DFT results

According to rVV10, monoclinic SnTiO₃ (#11) (+2.4% (010) biaxial strain) has a calculated bandgap energy of 2.34 eV. When unstrained SnTiO3 (R-3) is measured, the band gap is 1.82 eV (powder, diffuse reflectance).